First-principles data

Rh₂Lu Laves phase
functional: PBEsol
atomic volume: 16.7 Å3/atom
experiment: volume 16.58 Å³/atom (diffraction)